Computed values

At the r²SCAN+rVV10 level, the (0001) surface of W2N (space group P63/mmc) shows an E_surf of 2.92 J/m^2.

According to DFT (r2SCAN), MoSi₃₁ (space group Cm, #8) (remark: the magnetic order is undecided) has a net spin moment of 0.06 Bohr magnetons per atom.

At the DFT (r2SCAN) level, a (1̄11) slab of Mg₈Cd₁₅GeS₂₄ (space group P1, #1) shows an E_surf of 0.44 J/m^2.

At the r²SCAN with independent particles and HSE06's gap, at 589 nm level, Rb₄ZrTe₄ (space group P4₂/nmc, #137) (gap: HSE06, wavelength: 589, thickness: 500) shows a sub-direct-gap refractive index n(589 nm) of 2.26 and a birefringence Δn at 589 nm for a photon energy below the direct gap of 0.035.

At the DFT (r2SCAN) level, SrPt₄As₆ (space group C2/c, #15) shows a calculated density of 10.04 g cm⁻³, an energy relative to the most stable decomposition products of -36 meV per atom and an E_coh of 4.55 eV atom⁻¹.

At the DFT (r2SCAN) level, the (010) surface of Ta3O6N (space group Cm) shows an E_surf of 1.11 J/m^2.

According to a calculation of effective masses (r²SCAN on HSE06's structure, without spin-orbit coupling), Na₂ZnPtO₄ (space group P2/c, #13) has a conduction-band density of states effective mass of 2.89 m₀, a valence-band DOS effective mass of 3.21 m₀, a mean hole effective mass mh* of 3.36 m₀, a smallest vertical gap to the next band up among states near the conduction band edge of 0.00 eV, an effective electron mass mn* in the direction of lowest mass of 0.84 m₀ and an effective electron mass mn* in the direction of largest mass of 5.50 m₀.

In the lab, CdSe (P63mc) shows a volume of 28.05 Å³/atom (diffraction). At the r²SCAN+rVV10 level, zinc-blende CdSe (space group F-43m) shows a cell volume per atom of 28.4 Å³/atom.

According to r²SCAN, against HSE06's band edges, a Cd_Si center in moissanite-6H (silicon carbide) has a donor depth below Ec of 2.17 eV, an acceptor level position above Ev of 1.20 eV and a deepest defect level measured from the nearest band edge of 1.26 eV.

According to DFT (r2SCAN), Hf₁₁N₁₂ (space group P1̄, #2) has a cell volume per atom of 11.9 Å³/atom.

In the lab, FeC3O3S (P-1) shows a volume of 17.12 Å³/atom (180 K, diffraction). At the r²SCAN+rVV10 level, FeC3O3S (space group P-1) shows a cell volume per atom of 15.9 Å³/atom.

According to DFT (r2SCAN), Rb₂Au₁₂Sn₇ (space group P6̄, #174) has a calculated density of 11.65 g cm⁻³, an energy relative to the most stable decomposition products of 54 meV per atom, an E_coh of 3.26 eV atom⁻¹ and a density of states at the Fermi level of 0.33 per eV per atom.

At the DFT (r2SCAN) level, Tm₂GeO₅ (space group Pnma, #62) shows a calculated density of 8.16 g cm⁻³ and an energy relative to the most stable decomposition products of 11 meV per atom.

At the r²SCAN+rVV10 level, ZnBeSi₂N₄ (space group I4̄, #82) shows a formation energy per atom of -1.19 eV atom⁻¹.

At the DFT (r2SCAN) level, Th₇Os₃ (space group P6₃mc, #186) shows a formation energy per atom of -0.35 eV atom⁻¹.

At the RPBE level, a (101̄0) slab of Nb₂Fe₃Ir (space group P6₃/mmc, #194) (remark: on (10−10), next to Fe and Nb) shows a DFT-RPBE energy of side-by-side H₂ dissociation products of -1.35 eV.

As measured, ZnS (P63mc) has a density of 4.09 g/cm³ (wurtzite 2H, X-ray density). As measured, ZnS (phase not stated) has a cohesive energy of 3.161 eV per atom. According to r²SCAN+rVV10, wurtzite zinc sulphide has a calculated density of 4.18 g cm⁻³, an energy relative to the most stable decomposition products of -568 meV per atom and an E_coh of 3.35 eV atom⁻¹.

According to hybrid DFT (HSE06), ZrTeSe (space group P21/m) has a calculated minimum direct band gap of 0.47 eV.

At the r²SCAN+U level, Li₂CoW₂O₈ (space group P1̄, #2) shows a net spin moment of 0.00 Bohr magnetons per atom.

At the DFT (r2SCAN) level, calcite-type lutetium borate shows a clamped-ion permittivity ε∞ computed with the r2SCAN functional of 3.25.

According to DFT (r2SCAN), Lu₈Y₇TiO₁₈(O₂)₇ (space group P1, #1) has a calculated density of 7.27 g cm⁻³, an energy relative to the most stable decomposition products of 69 meV per atom and an E_coh of 6.49 eV atom⁻¹.

According to DFT (r2SCAN), B2 ScCo has an energy cost of the most favourable interchange of two atoms of different species of 3.01 eV.

At the HSE06 with spin-orbit coupling where it matters, at 300 K level, Sn₃WO₆ (space group C2/c, #15) shows an electron density-of-states effective mass (HSE06) of 1.63 m₀.

At the DFT (r2SCAN) level, a (001) slab of Ca₂Pd₂Ag (space group Immm, #71) shows an electron work function of 2.24 eV.